Simulation summary

* BaSrTaSnO6 (space group P4/mmm), 2 + 2 superlattice: r2SCAN ΔHf -2.81 eV/atom
* HfSnCl8 (space group P-1), 2 + 2 superlattice: PET-OMAD-S+D3(BJ) (machine-learned potential) ΔHf -1.48 eV/atom
* gallium(II) sulfide (GaS), sheet: LDA (remark: doubtful: it includes the strain energy of another functional's geometry) ΔHf -0.69 eV/atom
* Fe4CoNiPt2 (space group Pmmm), 2 + 2 superlattice: PBEsol (remark: doubtful) average DOS within approximately ±0.4 eV of the Fermi level 0.944 states/eV per atom, spin polarization P close to the Fermi level -36.58 %, largest local magnetic moment (spin contribution) 2.692 μB
* ordered AlP0.75As0.25 (space group Amm2): AM05 electron band mass 0.30 m_e
* SiGeO4 (space group F-43m), 1 + 1 superlattice: LDA cell volume per atom 18.5 Å³/atom
* ordered AlSe0.5S0.5, sheet: PW91 (remark: doubtful: it includes the strain energy of another functional's geometry) ΔHf -0.83 eV/atom
* GaBiSb2Se6 (space group P1), 1 + 1 superlattice: MACE-MPA-0 (machine-learned potential) ΔHf -0.31 eV/atom
* sodium niobate (NaNbO3) (space group Amm2): r2SCAN (remark: doubtful) hole effective mass (harmonic mean over directions) 1.585 m_e
* Ta2Nb2CN2 (space group I-4m2), 1 + 1 superlattice: PBEsol ΔHf -0.97 eV/atom
* NbSSe, sheet, two layers, turned 180°, Se over a hollow: PBE (remark: doubtful) work function Φ 5.79 eV
* LaScTa2O8 (space group Cm): PBEsol lattice constant a 14.95 Å, b 3.889 Å, length of lattice vector c 5.494 Å, crystal density 7.022 g/cm^3, average nearest-neighbor distance ⟨dNN⟩ 1.976 Å, lattice angle β of the conventional cell 94.10 degrees
* TaSnC2 (space group P63mc): PBEsol average DOS within approximately ±0.4 eV of the Fermi level 0.307 states/eV per atom
* molybdenum diselenide (MoSe2), sheet, two layers, turned 180°, Se over Se: PBEsol theoretical Eg (direct) 1.573 eV
* GaSe, sheet: revPBE+D3(BJ) ionisation energy 5.77 eV
* ZB gallium arsenide: LDA HV (empirical estimate) 6.714 GPa, polycrystalline longitudinal sound velocity 5.016 km/s, polycrystalline transverse sound velocity 2.875 km/s, ΘD (elastic) 337.7 K; vs expt.: Vickers hardness = 6.8 GPa (load 0.5 N, 295 K), longitudinal speed of sound = 5.2 km/s (cubic), transverse speed of sound = 3.35 km/s (300 K), Debye temperature = 344 K (0 K)
* ordered In0.5Ga0.5Se, sheet, two layers, parallel, Se over Se: LDA (remark: doubtful) electron affinity (EA) 4.74 eV
* NbSe2, sheet, two layers, turned 180°, Se over Se: rev-vdW-DF2 work function Φ 5.76 eV
* thorium nitride bromide (ThNBr) (space group P4/nmm): PET-MAD-S 1.6 (machine-learned potential) cell volume per atom 21.8 Å³/atom
* HfCoNi (space group Imma), 1 + 1 superlattice: optB88-vdW average DOS within approximately ±0.4 eV of the Fermi level 1.089 states/eV per atom, largest local magnetic moment (spin contribution) 0.000 μB
* tungsten ditelluride (WTe2), sheet, two layers, parallel, Te over W: WC (remark: doubtful) electron affinity (EA) 3.71 eV
* Sr2Ca2As2O (space group I4/mmm), 1 + 1 superlattice: r2SCAN ΔHf -1.79 eV/atom
* Ag2Ga2SeSTe2 (space group P3m1), 2 + 2 superlattice: PBEsol ΔHf -0.16 eV/atom
* Mn6Hg2CN (space group P4/mmm): MACE-MPA-0 (machine-learned potential) C44 86.38 GPa, highest Γ-point phonon frequency of the simulation cell 561.3 cm^-1, νH 0.244, polycrystalline longitudinal sound velocity 4.725 km/s, polycrystalline transverse sound velocity 2.750 km/s, ΘD (elastic) 387.6 K